- trigonal BaFeCoO6 [P312, #149], under 1.5 GPa pressure: r2SCAN average volume per atom 13.1 A^3/atom
- orthorhombic WP: r2SCAN average volume per atom 14.5 A^3/atom [experiment: volume = 14.39 Å³/atom (diffraction)]